When Zn2SnSe4 (space group I-42m) is calculated with DFT (r2SCAN), the static permittivity is 9.9.

We ran r2SCAN+rVV10 on HgZnSe2 (space group P-4m2) and found that its lattice thermal conductivity along a at 300 K by the Boltzmann equation in r2SCAN is 1.75 W/(m K), its lattice thermal conductivity along b at 300 K by the Boltzmann equation in r2SCAN is 1.75 W/(m K), its lattice thermal conductivity along c at 300 K by the Boltzmann equation in r2SCAN is 0.93 W/(m K), its free path beyond which half of the heat is carried at 300 K by the Boltzmann equation in r2SCAN is 8.9 nm, its mean lattice thermal conductivity with one isotope of each element at 300 K by the Boltzmann equation in r2SCAN is 1.49 W/(m K) and its share of the heat-carrying phonons' scattering that is by four-phonon collisions at 300 K by the Boltzmann equation in r2SCAN is 34.0 %.

When CuSbP2Se6 (space group R-3) is calculated with HSE06 with spin-orbit coupling, the calculated band gap is 1.59 eV.

When CrHf<sub>2</sub>O<sub>6</sub> (space group P-1, #2) is calculated with Boltzmann equation in r2SCAN+U, the share of the lattice thermal conductivity that is tunnelling between modes at 300 K by the Boltzmann equation in r2SCAN+U is 3.22 % and the mean width of the phonons, as a share of their frequency, at 300 K by the Boltzmann equation in r2SCAN+U is 1.86 %.

We ran r2SCAN+rVV10 on a (0001)-oriented Ni<sub>2</sub>BiTe surface (space group P-6m2, #187) (NM calculation) and found that its surface energy is 0.58 J/m².

We ran r2SCAN+rVV10 on HgGeTe (space group P3m1) and found that its density is 8.19 g/cm³, its energy above competing phases is 133 meV/atom, its cohesive energy is 2.40 eV/atom and its states at Fermi level is 0.21 per eV per atom.

When ordered Mg<sub>0.25</sub>Cd<sub>0.75</sub>S (space group P-43m, #215) is calculated with HSE06 with spin-orbit coupling, the calculated band gap is 2.67 eV.

When Ba<sub>4</sub>ZrN<sub>4</sub> (space group P-1, #2) is calculated with DFT (r2SCAN), the lattice thermal conductivity along a at 300 K by the Boltzmann equation in r2SCAN is 1.11 W/(m K), the lattice thermal conductivity along b at 300 K by the Boltzmann equation in r2SCAN is 0.95 W/(m K), the lattice thermal conductivity along c at 300 K by the Boltzmann equation in r2SCAN is 1.05 W/(m K), the free path beyond which half of the heat is carried at 300 K by the Boltzmann equation in r2SCAN is 6.9 nm, the mean lattice thermal conductivity with one isotope of each element at 300 K by the Boltzmann equation in r2SCAN is 1.05 W/(m K) and the share of the heat-carrying phonons' scattering that is by four-phonon collisions at 300 K by the Boltzmann equation in r2SCAN is 20.5 %.

We ran r2SCANh on hafnon (HfSiO<sub>4</sub>) and found that its static permittivity is 11.3. Experiment gives it a static permittivity of 9.71 (powder, LCR meter at 1 MHz).

When Na<sub>5</sub>InO<sub>4</sub> (space group Pmmn, #59) is calculated with hybrid DFT (HSE06), the volume is 15.3 Å³ per atom.

We ran r2SCAN+rVV10 on BiThTe (space group P4/nmm, #129) and found that its volume is 31.1 Å³ per atom.

When HoPtSn (space group P-62m, #189) is calculated with DFT (r2SCAN), the plasma energy in r2SCAN is 3.00 eV, the resistivity at 300 K of a square wire 8 nm wide in r2SCAN is 29.3 μΩ cm, the phonon-limited resistivity at 77 K by Ziman's formula in r2SCAN is 6.41 μΩ cm, the Drude lifetime of the electrons at 300 K in r2SCAN is 17.7 fs, the rise of the phonon-limited resistivity with temperature at 300 K is 0.344 % per K and the ratio of the highest to the lowest resistivity by direction in r2SCAN is 2.37.

We ran DFT (r2SCAN) on BaNb7O9 (space group P4/mmm) and found that its net moment is 0.00 μB per atom.

We ran DFT (r2SCAN) on Mg8Ag (space group I4/mmm) and found that its density is 2.61 g/cm³, its energy above competing phases is 45 meV/atom, its cohesive energy is 1.86 eV/atom and its states at Fermi level is 0.383 per eV per atom.

When SrThV<sub>2</sub>O<sub>8</sub> (space group I-4m2, #119) is calculated with hybrid DFT (HSE06), the calculated least direct gap is 4.67 eV, the density is 5.15 g/cm³ and the energy above competing phases is -44 meV/atom.

We ran Boltzmann equation in r2SCAN+U on tetragonal perovskite PbVO<sub>3</sub> and found that its share of the lattice thermal conductivity that is tunnelling between modes at 300 K by the Boltzmann equation in r2SCAN+U is 2.00 % and its mean width of the phonons, as a share of their frequency, at 300 K by the Boltzmann equation in r2SCAN+U is 1.80 %.

When RbCu<sub>5</sub>Se<sub>3</sub> (space group Pmma, #51) is calculated with HSE06 with spin-orbit coupling, the density-of-states mass of the n side's electrons is 0.46 mₑ and the calculated excess of its least direct gap over that gap is 0.07 eV.

We ran the Bethe-Salpeter equation (on r2SCAN's bands, from G0W0's gap) on V<sub>2</sub>O<sub>3</sub>(SeO<sub>4</sub>)<sub>2</sub> (space group C2/c, #15) and found that its calculated photon energy of the first bright exciton (counted from G0W0's gap) is 3.23 eV.

We ran DFT (r2SCAN) on ZnAlAsSe (space group R3m, #160) and found that its electronic permittivity by r2SCAN is 7.30.

We ran DD-r2SCANH with spin-orbit coupling on La<sub>4</sub>Au<sub>2</sub>O<sub>9</sub> (space group Pbcn, #60) and found that its calculated band gap is 4.26 eV.

When La<sub>2</sub>InTe (space group Cmcm, #63) is calculated with Boltzmann equation in the hybrid HSE06, the share of the lattice thermal conductivity that is tunnelling between modes at 300 K by the Boltzmann equation in HSE06 is 2.42 % and the mean width of the phonons, as a share of their frequency, at 300 K by the Boltzmann equation in HSE06 is 0.85 %.

When Sr5Ga6O14 (space group P21/c) is calculated with Boltzmann equation in r2SCAN, the share of the lattice thermal conductivity that is tunnelling between modes at 300 K by the Boltzmann equation in r2SCAN is 39.18 %, the ratio of the lattice thermal conductivity in r2SCAN at 300 K in the best direction to that in the worst is 1.55, the lattice thermal conductivity in r2SCAN at 300 K in the worst direction is 1.07 W/(m K) and the mean width of the phonons, as a share of their frequency, in r2SCAN at 300 K is 3.3 %.

We ran DFT (r2SCAN) on the (111) surface of Pd5ZnP (space group P4/mmm) and found that its surface energy is 1.53 J/m².

When a (131)-oriented CrZn<sub>5</sub> surface (space group Cmmm, #65) is calculated with DFT (r2SCAN), the work function is 4.49 eV.